The (11-20) surface of MgMoN2 (space group P63/mmc) (4.3 Å film) was studied in r2SCAN+D3(BJ) (remark: doubtful: the gap is so narrow that the bands may be crossed or inverted), where its theoretical lowest direct band-gap energy E$_{dir}$ equals 0.137 eV. Within HSE06 hybrid DFT, CeTi$_2$O$_6$ (space group P$\bar{3}$1m, No. 162) is found to have a theoretical lowest direct band-gap energy E$_{dir}$ of 3.438 eV. As measured, CeTi2O6 (C2/m) has a band gap of 2.7 eV. Within HSE06 hybrid DFT, the (100) surface of Li2HgSiSe4 (space group I-42m) (5.7 Å film) is found to have a theoretical lowest direct band-gap energy E$_{dir}$ of 2.258 eV. ordered Rb$_{0.5}$Li$_{0.5}$Br (space group P4/nmm, No. 129) was studied in HISS, where its theoretical lowest direct band-gap energy E$_{dir}$ equals 5.905 eV and its harmonic mean of the directional hole effective masses equals 0.788 mₑ. Within TASK, a film, in (010) orientation, of Ga$_3$PAs$_2$ (approximately 10 Å in thickness, {10-10}-oriented with respect to the parent hexagonal axes) is found to have a theoretical lowest direct band-gap energy E$_{dir}$ of 1.892 eV. the RbSr$_2$BiO$_5$(100) surface (space group Immm, No. 71) (4.2 Å slab) was studied in HSE06 hybrid DFT, where its theoretical lowest direct band-gap energy E$_{dir}$ equals 3.021 eV. Within r2SCAN+D3(BJ)-ATM, the Sc$_2$MoO$_6$(001) surface (space group P4$_2$/mnm, No. 136) (4.6 Å slab) is found to have a theoretical lowest direct band-gap energy E$_{dir}$ of 2.328 eV. ordered Cd$_{0.8}$Hg$_{0.2}$Te (space group I$\bar{4}$m2, No. 119) was studied in BEEF-vdW, where its theoretical lowest direct band-gap energy E$_{dir}$ equals 0.375 eV. Measurements on Cd0.8Hg0.2Te (alloy, F-43m) find a band gap of 1.05 eV (300 K, optical transmission). Within HSEsol, the Ca$_2$CdO$_3$(10$\bar{1}$0) surface (space group P$\bar{3}$m1, No. 164) (8.8 Å slab) is found to have a theoretical lowest direct band-gap energy E$_{dir}$ of 1.821 eV. Within HISS+SOC, the (010) surface of Hg3ZnS4 (space group Cm) (8.1 Å film) is found to have a theoretical lowest direct band-gap energy E$_{dir}$ of 2.252 eV. Within HSE06 hybrid DFT, a film, in (11$\bar{2}$0) orientation, of MgSn$_2$As$_2$ (film thickness ~8 Å, plane indexed on the ordered lattice, Ge replacing the outermost Sn atoms) is found to have a theoretical lowest direct band-gap energy E$_{dir}$ of 0.353 eV. Within HSE06 hybrid DFT, the (11-20) surface of HgZnO2 (space group R-3m) (4.8 Å film) is found to have a theoretical lowest direct band-gap energy E$_{dir}$ of 2.838 eV. the SnTaNbO$_6$(010) surface (space group Cm, No. 8) (5.8 Å slab) was studied in HSE06 hybrid DFT, where its theoretical lowest direct band-gap energy E$_{dir}$ equals 3.978 eV. the MgCu$_2$SiS$_2$Se$_2$(110) surface (space group Fmm2, No. 42) (5.5 Å slab) was studied in DFT (PBEsol), where its theoretical lowest direct band-gap energy E$_{dir}$ equals 1.496 eV. Within HSE06 hybrid DFT, CsBi$_2$F$_7$ (space group Cmmm, No. 65) is found to have a theoretical lowest direct band-gap energy E$_{dir}$ of 4.891 eV. The (100) face of lithium monoarsenide (LiAs) (space group P2$_1$/c, No. 14) (10.2 Å slab) was studied in DFT-LDA, where its theoretical lowest direct band-gap energy E$_{dir}$ equals 0.884 eV. SnGeSeTe (space group Pm, No. 6) was studied in LDA (VWN), where its theoretical lowest direct band-gap energy E$_{dir}$ equals 0.609 eV. the alpha-PbO2-type tin dioxide(110) surface (11.0 Å slab) was studied in vdW-DF-cx, where its theoretical lowest direct band-gap energy E$_{dir}$ equals 1.301 eV. In the lab, SnO2 (Pbcn) shows a band gap of 3.74 eV (film, optical transmission). The (001) surface of PbAl2TiO6 (space group C2/c) (11.1 Å film) was studied in HSE06 hybrid DFT, where its theoretical lowest direct band-gap energy E$_{dir}$ equals 3.983 eV. Within HISS, the β-strontium cyanamide(10$\bar{1}$0) surface (4.6 Å slab) is found to have a theoretical lowest direct band-gap energy E$_{dir}$ of 3.534 eV. Within GW (G₀W₀@r2SCAN), the CaBi$_2$O$_4$(001) surface (space group C2/m, No. 12) (6.1 Å slab) is found to have a theoretical lowest direct band-gap energy E$_{dir}$ of 4.580 eV. The (100) surface of Li3BrI2 (space group Imm2) (10.9 Å film) was studied in HSE12s, where its theoretical lowest direct band-gap energy E$_{dir}$ equals 5.479 eV. The (100) surface of Ag2ClBr (space group Fmm2) (11.2 Å film) was studied in r2SCAN meta-GGA, where its theoretical lowest direct band-gap energy E$_{dir}$ equals 2.065 eV. The (100) surface of La2SbTe3 (space group P4/nmm) (8.8 Å film) was studied in DFT (PBEsol), where its theoretical lowest direct band-gap energy E$_{dir}$ equals 0.313 eV.